r2SCAN0 predicts that Cs₂MgGe₃Se₈ (P2₁2₁2₁) has an enthalpy of formation of -0.91 eV per atom.

r2SCAN0 gives calcite calcium carbonate (R3̄c) an electronic contribution to the dielectric constant of 2.48. Experimentally, it has an electronic permittivity of 2.17 (along c, infrared reflectance).

PBE+D3 predicts that Bi₃(TeO₆)(BO₃) (P6₃) has an enthalpy of formation of -1.50 eV per atom.

r2SCANh gives hexaindium heptasulfide (In₆S₇) (P2₁/m) (geometry: r2SCAN) a calculated band gap E_g of 0.89 eV. When it is measured, the band gap is 0.64 eV (single crystal, electrical conductivity and Hall coefficient against temperature).

vdW-DF-cx gives SiP2O7 (Pa-3) an enthalpy of formation of -2.33 eV per atom.

B3LYP predicts that BaSn2S5 (Pccn) has an enthalpy of formation of -0.92 eV per atom.

vdW-DF3-opt2 gives rhombohedral Bi2Te3 (R-3m) a bulk modulus K of 30 GPa. As measured, Bi2Te3 (R-3m) has a bulk modulus of 28.1 GPa (powder, equation-of-state fit below 3.2 GPa).

MACE-MPA-0 (a learned potential that was trained on PBE), at its own relaxed structure and not DFT's predicts that B20 PtAl (P2₁3) has an atomic volume of 14.7 Å³ per atom.

HLE17 gives indium fluoride (InF₃) (R3̄c) (geometry: r2SCAN) a calculated minimum direct band gap of 5.59 eV. In experiments on InF3 (R-3c), the band gap is 8.2 eV.

r2SCAN0 gives C-type dysprosium oxide (remark: 4f levels left out) a calculated minimum direct band gap of 6.58 eV. As measured, Dy2O3 (Ia-3) has a band gap of 4.9 eV.

BEEF-vdW predicts that alpha-boron suboxide has a lattice parameter along the a axis of 5.397 Å and a unit cell dimension c of 12.318 Å. As measured, it has a = 5.386, c = 12.319 Å (diffraction).

r2SCAN+rVV10, corrected for spin-orbit coupling gives Cs₂Hg₃I₈ (Cm) an enthalpy of formation of -0.80 eV per atom.